[LDA] VMoN2 (P63/mmc), (10-10) surface, 12.1 Å film: electron work function = 5.09 eV
[PBE] B3 TiC(110) surface, d_slab = 5.0 Å: electron work function = 3.48 eV [expt.: TiC (Fm-3m): work function = 3.7 eV ((110) face)]
[PBEsol] FePd (P63/mmc), (10-10) surface, 7.0 Å film: electron work function = 4.90 eV
[optB86b-vdW] Mo (Im-3m), (110) surface, 6.7 Å film: electron work function = 4.88 eV [expt.: work function = 4.95 eV ((110) face)]
[PBE] pyrite-type PtBi2 (Pa-3), (001) surface, 10.1 Å film: electron work function = 4.14 eV
[PBE] TiNbRu2 (P4/mmm), (110) surface, 6.6 Å film: electron work function = 4.50 eV
[r²SCAN] α-Hf(10-10) surface, d_slab = 5.5 Å: electron work function = 4.04 eV [expt.: Hf (hcp, P63/mmc): work function = 3.9 eV (photoemission)]
[PBE] tetragonal WSi2 (I4/mmm), (110) surface, 20.4 Å film: electron work function = 4.41 eV [expt.: WSi2 (I4/mmm): work function = 4.7 eV (300 K)]
[PBE+D3(BJ)] MoSeTe (P2_1/m), freestanding sheet, 1 monolayer: electron work function = 4.61 eV
[AM05] TiTaSi4(110) surface (F222), d_slab = 8.3 Å: electron work function = 3.98 eV
[PBEsol] CaAg(001) surface (Cmcm), d_slab = 13.7 Å: electron work function = 3.12 eV
[PBEsol] WIrO4 (Cmmm), (100) surface, 9.8 Å film: electron work function = 5.47 eV
[PBEsol] ordered W0.5Mo0.5N(11-20) surface (P-6m2), d_slab = 5.7 Å: electron work function = 4.48 eV
[r²SCAN] CuNi3 (Pm-3m), (111) surface, 10.1 Å film (remark: doubtful): electron work function = 5.02 eV
[LDA] AuAgSn2(10-10) surface (P-3m1), d_slab = 14.9 Å: electron work function = 4.47 eV
[PBEsol] FeB-type TiSi (Pnma), (010) surface, 7.2 Å film: electron work function = 4.01 eV
[PBE+rVV10L] NbSeTe (P6_3mc), freestanding sheet, 5 monolayers (remark: doubtful): electron work function = 5.05 eV
[PBEsol] rock-salt ScN (Fm-3m), (001) surface, 11.2 Å film: electron work function = 3.57 eV
[LDA] Bh CoPt(11-20) surface, d_slab = 6.7 Å: electron work function = 5.27 eV
[r²SCAN] Ta2CS(11-20) surface (R-3m), d_slab = 4.9 Å: electron work function = 3.93 eV
[PBEsol] modified-fluorite RuO2(110) surface, d_slab = 3.4 Å: electron work function = 5.20 eV [expt.: RuO2 (P42/mnm): work function = 4.9 eV]
[PBE] CaCO(100) surface (I4mm), d_slab = 7.2 Å: electron work function = 2.71 eV
[r2SCAN+D3(BJ)] monoclinic CuF2(010) surface, d_slab = 9.3 Å: electron work function = 7.36 eV
[r2SCAN+D3(BJ)] Sn3SiS8, Bi substituting for Sn (site 2 of 2) in a sheet, 1 in 6: electron work function = 6.42 eV
[PBEsol] NbWSi4, (100)-oriented slab, ~8 Å thick ({001} of the parent tetragonal lattice), outermost Si replaced by Al: electron work function = 3.24 eV
[PBEsol] BiSbSeTe2, Zn_Sb in a sheet, 25% Zn doping: electron work function = 5.39 eV
[PBE] ordered W0.5Mo0.5Si2(100) surface (C2/m), d_slab = 7.8 Å: electron work function = 4.50 eV
[LDA] Fe (Fm-3m), (111) surface, 21.6 Å film (remark: doubtful): electron work function = 5.49 eV [expt.: Fe (bcc, Im-3m): work function = 4.81 eV (single crystal, (111) face, photoemission)]
[LDA] Mo2AsP (Pmn21), (100) surface, 5.0 Å film: electron work function = 4.67 eV
[PBE] In3AsP2(110) surface (P4mm), d_slab = 5.6 Å: electron work function = 4.69 eV
[LDA] Sn2CGe (P3m1), (11-20) surface, 5.9 Å film: electron work function = 4.25 eV
[r²SCAN] Pd5AlI2 (I4/mmm), freestanding sheet, 2 monolayers: electron work function = 4.62 eV